[MACE-MPA-0 (machine-learned potential)] HfTi2NbSi4 (Pmmm), +1.2% biaxial strain in the (001) plane: volume = 15.9 Å³/atom
[PET-OMAD-S+D3(BJ) (machine-learned potential)] ZrNBr (zirconium nitride bromide), nanosheet, ε_biax = -2% in plane: energy relative to the unstrained cell = 11.70 meV/atom, mean in-plane stress, positive in tension = -5.332 N/m
[MEAM (force field)] intermetallic Ti5Co11 (P4mm), (100) biaxial strain, ε = +0.8%: volume = 12.0 Å³/atom
[SevenNet-0 (machine-learned potential)] LiRuIn2 (Fm-3m): volume = 17.5 Å³/atom [lab value: volume 16.69 Å³/atom (diffraction)]
[DFT (PBEsol)] Hf4CN3 (Pm-3m): formation energy = -1.79 eV/atom
[HSE06@PBE] TaNbO5 (I4mm), at 8 GPa: calculated smallest direct gap = 3.313 eV
[SCAN] MgS (magnesium monosulfide) (F-43m): volume = 22.4 Å³/atom [lab value: MgS (Fm-3m): volume 17.61 Å³/atom (diffraction)]
[DFT (PBE)] CdBr2, sheet (remark: without LO-TO splitting): highest zone-center phonon = 171 cm-1
[DFT (PBE)] LaZnSbSe (P4/nmm): volume = 26.6 Å³/atom
[HSE06@PBE] ordered Hf0.25Zr0.75S2 (P-42m), pressurized to 1.5 GPa: calculated band gap = 2.07 eV
[DFT (PBEsol)] Ni2Ge (dinickel germanide) (P63/mmc), pressurized to 9 GPa: lattice constant a = 3.927 Å, lattice constant c = 4.930 Å, density = 9.586 g/cm³, mean distance to the nearest neighbour = 2.333 Å, shortest distance from Ge to its first shell of neighbours = 2.267 Å, longest distance from Ge to its first shell of neighbours = 2.581 Å [lab value: Ni2Ge (B8_1, P63/mmc) at ambient pressure: a = 3.934, c = 5.056 Å]
[DFT (PBE)] c-boron nitride, (001) biaxial strain, ε = -2.4%: energy relative to the unstrained cell = 19.86 meV/atom, mean in-plane stress, positive in tension = -22.95 GPa
[PET-OMat-S (machine-learned potential)] Sc4InAl2N7 (R3m), +1.5% uniaxial strain along [1-100]: volume = 10.9 Å³/atom
[optB88-vdW] W3MoSSe7 (P3m1), (0001)-plane biaxial strain: +2%, cell clamped out of plane: hole mass (harmonic mean over directions) = 0.911 m_e
[DFT (PBE)] intermetallic Ag3AuCu2Sn2 (Amm2): volume = 17.9 Å³/atom
[DFT (PBEsol)] Ba3AsSb (Pm-3m): volume = 45.9 Å³/atom
[PET-MAD-S 1.6 (machine-learned potential)] Pb2YTaF12 (lead yttrium tantalum fluoride) (C222): formation energy = -3.43 eV/atom
[r2SCAN meta-GGA] CO2 (carbon dioxide) (P6222): electron effective mass = 1.24 m_e
[DFT (PBEsol)] ordered Mg7Al0.5Ga0.5 (Amm2), under +1.5% shear between [100] and [001]: density of states within about 0.4 eV of the Fermi level = 0.389 states/eV per atom, shear stress = 0.175 GPa
[DFT (PBEsol)] PbSrZrSnO6 (P4/mmm): formation energy = -2.40 eV/atom
[r2SCAN meta-GGA] TiPd2Mg (P4/mmm), on the lattice of TiPd2Zn (remark: doubtful: the k-mesh, or the interpolation on it, may be too coarse): density of states within about 0.2 eV of the Fermi level = 0.755 states/eV per atom, mean Fermi velocity = 3.457 10⁵ m/s
[DFT-LDA] intermetallic AgAuCu2In8 (P422): density of states within about 0.4 eV of the Fermi level = 0.353 states/eV per atom
[MACE-MPA-0+D3(BJ) (machine-learned potential)] GaB3N2P2 (Imm2) (remark: doubtful: it relaxed to a cell whose proportions differ from the given one's by over 8%; without LO-TO splitting): highest zone-center phonon = 1098 cm-1
[PET-OMat-S+D3(BJ) (machine-learned potential)] wurtzite indium monophosphide (P63mc): bulk modulus = 64 GPa [lab value: InP (F-43m): bulk modulus 72.9 GPa]